PdCo (R-3m) by DFT-LDA => density of electronic states g(E) within roughly 0.2 eV on either side of the Fermi level 1.215 states/eV per atom, Fermi-surface average of v_F 3.278 10⁵ m/s, spin polarisation in the vicinity of the Fermi level -75.39 %, maximum site-projected spin moment 1.909 μ_B; vs observed: Co0.5Pd0.5 (alloy, Fm-3m): ordered moment = 1.97 μB (for Co, magnetic diffuse neutron scattering)
Fe2Hf (Fd-3m), spin-unpolarized by DFT (r2SCAN) => density of electronic states g(E) within roughly 0.2 eV on either side of the Fermi level 1.534 states/eV per atom
TlCuO2 (P6_3/mmc) by DFT (PBEsol) (remark: doubtful) => density of electronic states g(E) within roughly 0.2 eV on either side of the Fermi level 0.285 states/eV per atom
MoTaC2 (P4/mmm) by WC => density of electronic states g(E) within roughly 0.2 eV on either side of the Fermi level 0.469 states/eV per atom, Fermi-surface average of v_F 6.768 10⁵ m/s
TiLuSeO6 (P312), at p = 12 GPa by revPBE (remark: doubtful: the average over energy may be far from the value at the Fermi level itself, and can even change the other way) => density of electronic states g(E) within roughly 0.2 eV on either side of the Fermi level 0.462 states/eV per atom
BaNi2AsBi (I4mm) by DFT (PBEsol) => density of electronic states g(E) within roughly 0.2 eV on either side of the Fermi level 0.719 states/eV per atom
InAlB2As4 (R3m) by DFT (PBE) => density of electronic states g(E) within roughly 0.2 eV on either side of the Fermi level 0.072 states/eV per atom
ordered Zr0.25Ti0.75Si (Pmmm), same cell size and shape as NbTi3Si4 by DFT-LDA => density of electronic states g(E) within roughly 0.2 eV on either side of the Fermi level 0.537 states/eV per atom